When rhombohedral Al3CuNb2 (No. 166) is calculated with DFT (r2SCAN), the atomic volume is 15.1 Å3/atom.
We ran DFT (r2SCAN) on tetragonal Hf2Si2Ta (No. 127) and found that its atomic volume is 17.1 Å3/atom.
When monoclinic Ga2Hg3S6 (No. 4) is calculated with DFT (r2SCAN), the atomic volume is 23.8 Å3/atom.
We ran r²SCAN+rVV10 on KHf2As3 (P-3m1) and found that its atomic volume is 23.5 Å3/atom.
We ran r²SCAN+U on monoclinic CaO8PbV2 (No. 5) and found that its atomic volume is 13.3 Å3/atom.
We ran HSEsol on hexagonal GeO3Tl2 (No. 194) and found that its atomic volume is 20.2 Å3/atom.
When orthorhombic CuNa3Te2 (No. 72) is calculated with DFT (r2SCAN), the atomic volume is 27.8 Å3/atom.
When Ba2O(O2) (P4/nmm) is calculated with DFT (r2SCAN), the atomic volume is 18.7 Å3/atom.
We ran r²SCAN+D4 on HfGeSe3 (R-3) and found that its atomic volume is 25.2 Å3/atom.
We ran r²SCAN+U on LiCaMg4Cr4Si5O20(AsO4) (C2) and found that its atomic volume is 10.1 Å3/atom.
We ran DFT (r2SCAN) on trigonal BaP6Th5 (No. 164) and found that its atomic volume is 26.7 Å3/atom.
When tetragonal Au3Be2Cu6Zn4 (No. 139) is calculated with DFT (r2SCAN), the atomic volume is 12.8 Å3/atom.
When NiZr4Te8 (P-3m1) is calculated with DFT (r2SCAN), the atomic volume is 28.0 Å3/atom.
When tetragonal BaO4SrZr (No. 113) is calculated with DFT (r2SCAN), the atomic volume is 16.2 Å3/atom.
We ran DFT (r2SCAN) on orthorhombic BiN50Ta29 (No. 38) and found that its atomic volume is 12.9 Å3/atom.
We ran r²SCAN+rVV10 on monoclinic AgAlBeMgTe4 (No. 7) and found that its atomic volume is 28.8 Å3/atom.
We ran r²SCAN+rVV10 on KYGeS3 (Pnma) and found that its atomic volume is 25.2 Å3/atom.
We ran DFT (r2SCAN) on orthorhombic GdRu2Si (No. 63) and found that its atomic volume is 18.0 Å3/atom.
When tetragonal AuBa2O3ScZn (No. 129) is calculated with DFT (r2SCAN), the atomic volume is 18.9 Å3/atom.
When ScTc4Ge2 (P42/mnm) is calculated with DFT-PBEsol, the atomic volume is 15.5 Å3/atom.
When orthorhombic Fe4Ni5Pt3 (No. 47) is calculated with DFT (r2SCAN), the atomic volume is 12.4 Å3/atom.
When orthorhombic AsRh2Th (No. 33) is calculated with r²SCAN+rVV10, the atomic volume is 18.3 Å3/atom.
When cubic barium nitridoborate (No. 221) is calculated with DFT (r2SCAN), the atomic volume is 19.4 Å3/atom. Experiment gives Ba3B2N4 (P212121) a volume of 19.25 Å³/atom (diffraction).
We ran DFT-PBEsol on tetragonal AlMgRh (No. 107) and found that its atomic volume is 15.4 Å3/atom.
We ran r²SCAN+rVV10 on monoclinic CsN30Y30 (No. 12) and found that its atomic volume is 15.1 Å3/atom.
We ran r²SCAN+rVV10 on rhombohedral N8Sc5Ti3 (No. 166) and found that its atomic volume is 10.5 Å3/atom.
We ran r²SCAN+rVV10 on orthorhombic AsBiSe (No. 62) and found that its atomic volume is 26.4 Å3/atom.
We ran DFT (r2SCAN) on rhombohedral Mg3N10Na2W5 (No. 160) and found that its atomic volume is 10.2 Å3/atom.
When InAlO3 (P63/mmc) is calculated with DFT (r2SCAN), the atomic volume is 10.9 Å3/atom.
When Hf2GeB2 (P-6m2) is calculated with DFT (r2SCAN), the atomic volume is 13.4 Å3/atom.
We ran DFT (r2SCAN) on trigonal Ba3N28Si16Y2Zr2 (No. 156) and found that its atomic volume is 11.9 Å3/atom.
When hexagonal CuLa5Sb3 (No. 193) is calculated with DFT-PBEsol, the atomic volume is 28.7 Å3/atom.